Calculated properties

Formula; Space group; Case; Method; Remark; Result; experiment
Hf2Au; I4/mmm; +4.5% biaxial strain in the (001) plane; PET-OMat-S (machine-learned potential); without LO-TO splitting; ω_max(Γ) 156 cm^-1; -
Au2InSb; P21/m; -; r2SCAN; doubtful; N(E) within ~0.2 eV of E_F 0.437 states/eV per atom; -
Ti2N2O; I4/mmm; -; HSE06; -; calculated band gap 1.68 eV; -
PtTiS4; P2/m; -; SevenNet-l3i5+D3(BJ) (machine-learned potential); -; lowest zone-centre optic mode frequency (negative when imaginary) -75.71 cm^-1; -
Ta2O5; Pbam; -; PBE; doubtful: it includes the strain energy of another functional's geometry; formation energy -2.88 eV/atom; Ta2O5 (phase not stated): formation enthalpy = -488.8 kcal/mol (298 K, combustion calorimetry)
ZnCdMg2O4; P3m1; ordered, space group P3m1, 10% unlike pairs; HSE06@PBE; -; calculated band gap 2.16 eV; -
CoNiSi2; Pmn21; -1% biaxial strain in the (100) plane; PBE; -; "N(E) within ~0.2 eV of E_F 0.341 states/eV per atom; E_strained − E_unstrained 0.672 meV per atom; mean biaxial stress (tension positive) -1.101 GPa"; -
KTiOSe; Pmm2; -; LAK; -; largest on-site spin moment 0.859 μB; -
CuGeAl2Se5; P3m1; -; LDA+SOC; -; N(E) within ~0.2 eV of E_F 0.389 states/eV per atom; -
ordered Ga0.5Al0.5N; P3m1; biaxial ε_∥ = -1%, (0001) plane; LDA; -; calculated band gap 3.02 eV; -
In2Ag2SeTe3; Pm; ordered, space group Pm, 58% unlike pairs; PBEsol; -; volume 31.6 A^3/atom; -
ordered GaSe0.5S0.5; -; sheet, ε_biax = +3% in plane; r2SCAN; -; EA 4.29 eV; -
TaNbO4; Cmmm; -; PBEsol; -; "a-axis length 6.976 Å; b-axis length 6.981 Å; cell parameter along the c axis 2.876 Å; volumetric mass density 8.009 g/cm³; mean NN distance 2.012 Å"; -
ordered Hf0.25Ti0.75O2; Cmmm; -; optB88-vdW; -; calculated smallest direct gap 2.038 eV; -
cubic Cs3Sb; Fm-3m; at 0.5 GPa; PBEsol; -; calculated smallest direct gap 1.092 eV; Cs3Sb (alloy, Fd-3m) at ambient pressure: band gap = 1.6 eV (300 K)
Zn2GeSiN4; P2_1; biaxial ε_∥ = +3%, (001) plane; MACE-MPA-0 (machine-learned potential); -; volume 11.7 A^3/atom; -